Computed values

1. Cu₄YAs₂ (No. 136): DFT (r2SCAN) plasma energy 4.12 eV, RMS Fermi velocity 6.06 ×10⁵ m/s, ρλ 19.4 ×10⁻¹⁶ Ω m², ħω_p,min 3.99 eV, maximum plasma frequency 4.19 eV, resistivity–mean free path product along the best axis 18.7 ×10⁻¹⁶ Ω m²
2. Al₃Ta₂Y₄C₃ (No. 15): DFT (r2SCAN) plasma energy 2.43 eV, RMS Fermi velocity 3.56 ×10⁵ m/s, ρλ 31.1 ×10⁻¹⁶ Ω m², ħω_p,min 1.37 eV, maximum plasma frequency 2.89 eV, resistivity–mean free path product along the best axis 22.6 ×10⁻¹⁶ Ω m²
3. PtNi₂V (No. 139): DFT (r2SCAN) plasma energy 3.89 eV, RMS Fermi velocity 3.31 ×10⁵ m/s, ρλ 11.6 ×10⁻¹⁶ Ω m², ħω_p,min 3.57 eV, maximum plasma frequency 4.04 eV, resistivity–mean free path product along the best axis 10.4 ×10⁻¹⁶ Ω m²
4. Ga₂ZnPdSc₄ (No. 166): DFT (r2SCAN) plasma energy 3.25 eV, RMS Fermi velocity 4.13 ×10⁵ m/s, ρλ 20.3 ×10⁻¹⁶ Ω m², ħω_p,min 3.18 eV, maximum plasma frequency 3.38 eV, resistivity–mean free path product along the best axis 19.0 ×10⁻¹⁶ Ω m²
5. niobium(III) nitride (NbN) (No. 189): DFT (r2SCAN) plasma energy 3.07 eV, RMS Fermi velocity 6.08 ×10⁵ m/s, ρλ 34.7 ×10⁻¹⁶ Ω m², ħω_p,min 2.99 eV, maximum plasma frequency 3.11 eV, resistivity–mean free path product along the best axis 33.3 ×10⁻¹⁶ Ω m² [experiment: NbN (Fm-3m): plasma energy = 10.6 eV (film, ellipsometry)]
6. Mo₄W₄V₃ (No. 12): DFT (r2SCAN) plasma energy 6.08 eV, RMS Fermi velocity 7.00 ×10⁵ m/s, ρλ 9.92 ×10⁻¹⁶ Ω m², ħω_p,min 5.64 eV, maximum plasma frequency 6.86 eV, resistivity–mean free path product along the best axis 7.98 ×10⁻¹⁶ Ω m²
7. InPtSr₄ (No. 15): DFT (r2SCAN) plasma energy 2.26 eV, RMS Fermi velocity 3.38 ×10⁵ m/s, ρλ 35.1 ×10⁻¹⁶ Ω m², ħω_p,min 2.08 eV, maximum plasma frequency 2.49 eV, resistivity–mean free path product along the best axis 31.7 ×10⁻¹⁶ Ω m²
8. Y₃CaSr₄Te₈ (No. 166): r2SCAN+rVV10 plasma energy 3.28 eV, RMS Fermi velocity 5.81 ×10⁵ m/s, ρλ 28.2 ×10⁻¹⁶ Ω m², ħω_p,min 2.90 eV, maximum plasma frequency 3.46 eV, resistivity–mean free path product along the best axis 26.1 ×10⁻¹⁶ Ω m²
9. La₄Sb₂AsSe (No. 10): r2SCAN+rVV10 plasma energy 3.17 eV, RMS Fermi velocity 6.57 ×10⁵ m/s, ρλ 32.4 ×10⁻¹⁶ Ω m², ħω_p,min 3.13 eV, maximum plasma frequency 3.21 eV, resistivity–mean free path product along the best axis 31.5 ×10⁻¹⁶ Ω m²
10. InAu₄Ag₅ (No. 12): DFT (r2SCAN) plasma energy 7.32 eV, RMS Fermi velocity 11.7 ×10⁵ m/s, ρλ 11.2 ×10⁻¹⁶ Ω m², ħω_p,min 6.68 eV, maximum plasma frequency 7.73 eV, resistivity–mean free path product along the best axis 10.3 ×10⁻¹⁶ Ω m²
11. Cu₁₂Pd₃Ni (No. 123): DFT (r2SCAN) plasma energy 6.51 eV, RMS Fermi velocity 7.01 ×10⁵ m/s, ρλ 8.72 ×10⁻¹⁶ Ω m², ħω_p,min 6.46 eV, maximum plasma frequency 6.54 eV, resistivity–mean free path product along the best axis 8.70 ×10⁻¹⁶ Ω m²
12. Ru2FeAl (P4/mmm): DFT (r2SCAN) plasma energy 3.21 eV, RMS Fermi velocity 2.78 ×10⁵ m/s, ρλ 15.1 ×10⁻¹⁶ Ω m², ħω_p,min 2.77 eV, maximum plasma frequency 3.41 eV, resistivity–mean free path product along the best axis 13.2 ×10⁻¹⁶ Ω m²
13. Cu₃O₂AsF₆ (No. 12): r2SCAN+U+rVV10 plasma energy 0.47 eV, RMS Fermi velocity 1.76 ×10⁵ m/s, ρλ 488 ×10⁻¹⁶ Ω m², ħω_p,min 0.17 eV, maximum plasma frequency 0.64 eV, resistivity–mean free path product along the best axis 277 ×10⁻¹⁶ Ω m²
14. Sn₃Pd₂RhSc₂Y (No. 38): DFT (r2SCAN) plasma energy 2.90 eV, RMS Fermi velocity 4.25 ×10⁵ m/s, ρλ 26.3 ×10⁻¹⁶ Ω m², ħω_p,min 1.30 eV, maximum plasma frequency 4.66 eV, resistivity–mean free path product along the best axis 11.0 ×10⁻¹⁶ Ω m²
15. ZnNb₅ (No. 123): DFT (r2SCAN) plasma energy 5.47 eV, RMS Fermi velocity 4.55 ×10⁵ m/s, ρλ 8.13 ×10⁻¹⁶ Ω m², ħω_p,min 4.21 eV, maximum plasma frequency 6.00 eV, resistivity–mean free path product along the best axis 6.77 ×10⁻¹⁶ Ω m²
16. InCo₄Y (No. 216): DFT (r2SCAN) plasma energy 3.84 eV, RMS Fermi velocity 2.68 ×10⁵ m/s, ρλ 10.5 ×10⁻¹⁶ Ω m², spin polarisation of the current 32 %